Q: What does r²SCAN give for Si1 Zn23 Zr6 [Fm-3m]?
A: The volume is 15.4 Å3/atom.

Task: estimate the r2SCAN+rVV10 result for K2Ag2SnTe4 [Fmm2].
Answer: volume 31.6 Å3/atom

Q: What does r²SCAN give for Mn1 Ni6 Zn1 [P4/mmm]?
A: The volume is 11.1 Å3/atom.

Task: estimate the r2SCAN+rVV10 result for C6H4B2O4 [Pbca].
Answer: volume 9.9 Å3/atom
In the lab, it shows a volume of 10.49 Å³/atom (150 K, diffraction).

Task: estimate the r²SCAN result for Mo3 Se4 [R-3].
Answer: volume 22.2 Å3/atom
When it is measured, the volume is 21.06 Å³/atom (diffraction).

Q: What does r²SCAN give for Al7 Gd8 O24 Si1 [P-1]?
A: The volume is 10.3 Å3/atom.

Task: estimate the r2SCANh result for half-Heusler LaPdBi.
Answer: volume 27.5 Å3/atom

Q: What does r2SCAN+rVV10 give for Ga1 Ge1 Se3 [P-31m]?
A: The volume is 23.8 Å3/atom.